DFT results

ilmenite-type MnSnO₃ (R3̄); DFT-PBEsol; largest spin moment on one atom: 4.398 μB
PbTiO2S (Pmm2); hybrid DFT (HSE06); calculated smallest direct gap: 1.748 eV
rhombohedral Sb (R-3m), +0.5% uniaxial strain along [11-20]; DFT (r2SCAN); volume: 32 Å³/atom; vs observed: unstrained Sb (R-3m): volume = 29.99 Å³/atom (78 K, diffraction)
Ga₄Al₂P₃As₃ (P3m1), under uniaxial strain of -0.5% in the [112̄0] direction; PET-OMat-S+D3(BJ) (machine-learned potential); energy relative to the unstrained cell: 0.212 meV/atom; uniaxial stress, positive in tension: -0.609 GPa
ZrSSe (P6₃mc); TASK; calculated band gap: 1.4 eV; vs observed: ZrSSe (alloy, P-3m1): band gap = 1.32 eV (optical absorption)
Nb₂AsP (Cm), under uniaxial strain of +1.6% in the [100] direction; DFT-PBE; calculated band gap: 0.0 eV
Pb₃Au₂O₅F₂ (I4/mmm); SevenNet-l3i5 (machine-learned potential) (remark: doubtful: it relaxed to a cell whose proportions differ from the given one's by over 8%); formation energy: -0.8 eV/atom
B₃Sb₂As (Imm2), (001) in-plane biaxial strain of +1.5%, no out-of-plane cell relaxation; DFT (LDA); hole mass (harmonic mean over directions): 0.226 m_e; energy relative to the unstrained cell: 6.287 meV/atom; mean in-plane stress, positive in tension: 4.071 GPa
NiCo5Pd2 (P3m1), +3% biaxial strain in the (0001) plane; DFT-PBE; density of states within about 0.2 eV of the Fermi level: 1.095 states/eV per atom; spin polarisation near the Fermi level: -66.62 %; largest spin moment on one atom: 1.917 μB; energy relative to the unstrained cell: 23.25 meV/atom; mean in-plane stress, positive in tension: 9.450 GPa
ZrNbSi2 (Pm); DFT-PBE (remark: doubtful: it includes the strain energy of another functional's geometry); formation energy: -0.7 eV/atom
Fe₄Mn (R3̄m), pressurized to 4.5 GPa; DFT (r2SCAN); net magnetic moment: 2.5 μB/atom
wurtzite AlN (P63mc); BLYP (remark: without LO-TO splitting); highest zone-center phonon frequency: 709 cm-1; vs observed: AlN (F-43m): highest zone-centre phonon = 646 cm⁻¹ (film, infrared spectroscopic ellipsometry)
Ti₅Nb₂N₇ (C2/m); DFT (r2SCAN); calculated band gap: 0.0 eV
ZrMoGeSi3 (Amm2), -2.25% uniaxial strain along [100]; DFT-PBEsol; lattice constant a: 4.541 Å; lattice constant b: 4.699 Å; lattice constant c: 8.355 Å; density: 6.410 g/cm³; mean distance to the nearest neighbour: 2.648 Å; shortest distance from Mo to its first shell of neighbours: 2.659 Å
InS (I4/mcm); DFT (LDA); density: 5.251 g/cm³; mean distance to the nearest neighbour: 2.664 Å; lattice constant a: 7.573 Å; lattice constant c: 6.479 Å; mean distance from the In site to its first shell of neighbours: 3.188 Å; vs observed: InS (Pnnm): density = 5.18 g/cm³
LiFeP (P4/nmm), under uniaxial strain of +1.5% in the [110] direction; DFT-PBEsol; lattice constant a: 3.687 Å; density: 3.925 g/cm³; mean distance to the nearest neighbour: 2.339 Å; shortest distance from Fe to its first shell of neighbours: 2.202 Å; longest distance from Fe to its first shell of neighbours: 2.202 Å; mean transverse strain: -0.274 %; vs observed: unstrained LiFeP (P4/nmm): a = 3.692, c = 6.031 Å (powder X-ray diffraction)
GaAlSbBi (P3m1), under biaxial strain of -0.75% in the (0001) plane; DFT-PBE; lattice constant a: 4.427 Å; lattice constant c: 7.378 Å; density: 5.668 g/cm³; mean distance to the nearest neighbour: 2.717 Å; shortest distance from Bi to its first shell of neighbours: 2.740 Å; longest distance from Bi to its first shell of neighbours: 2.783 Å
AuAg₃ (Cmmm); DFT (LDA); longest distance from Au to its first shell of neighbours: 2.842 Å
YBiV₂O₈ (I4̄); DFT (r2SCAN); calculated band gap: 2.7 eV; vs observed: Bi0.5Y0.5VO4 (alloy, I41/amd): band gap = 2.7 eV (diffuse reflectance onset)
Cd₄Hg₂SeTe₅ (P3m1), under biaxial strain of -2.4% in the (0001) plane; DFT-PBEsol; volume: 32 Å³/atom
SrB₆ (Pm3̄m), lattice fixed to that of LaB₆; DFT (r2SCAN); longitudinal speed of sound in a polycrystal: 9.772 km/s; transverse speed of sound in a polycrystal: 5.977 km/s; elastic Debye temperature: 905.1 K; vs observed: unstrained SrB6 (Pm-3m): Debye temperature = 889 K
FeCo₃Ni₂ (P3m1); PET-OMat-S (machine-learned potential); volume: 11 Å³/atom
TaNbP₂ (Imm2), +1% strain along [100], no Poisson relaxation; DFT-PBE; mean distance to the nearest neighbour: 2.545 Å; shortest distance from Nb to its first shell of neighbours: 2.547 Å; longest distance from Nb to its first shell of neighbours: 2.555 Å
CaPbSe2 (P4/mmm); PET-OMAD-S (machine-learned potential); volume: 27 Å³/atom
RbAg₃O₂ (P3̄m1); DFT-PBE; mean electron effective mass: 1.56 m_e
2H-SnS₂; r2SCAN+rVV10; volume: 23 Å³/atom
ε-HfH₂ (I4/mmm); DFT (r2SCAN); bulk modulus: 158 GPa
cubic SrHfO₃ (Pm3̄m); GW (G0W0@LDA); calculated smallest direct gap: 6.089 eV; vs observed: SrHfO3 (Pnma): band gap = 6.1 eV (film, spectroscopic ellipsometry)
MnRhSi (Pnma); DFT-PBE; net magnetic moment: 1.2 μB/atom
MnFeIn₄O₈ (F4̄3m), (001) in-plane biaxial strain of +2%, no out-of-plane cell relaxation; MACE-MPA-0 (machine-learned potential) (remark: not the ground state); energy relative to the unstrained cell: 9.545 meV/atom; mean in-plane stress, positive in tension: 5.243 GPa
GaAlBi2 (Pmc21); DFT (r2SCAN); density: 6.649 g/cm³; mean distance to the nearest neighbour: 2.747 Å; lattice constant a: 4.484 Å; lattice constant b: 7.756 Å; lattice constant c: 7.391 Å; mean distance from the Bi site to its 4 nearest neighbours: 2.753 Å
Pb₂ZrTiO₆ (Pmm2), pressurized to 15 GPa; rev-vdW-DF2; calculated band gap: 2.2 eV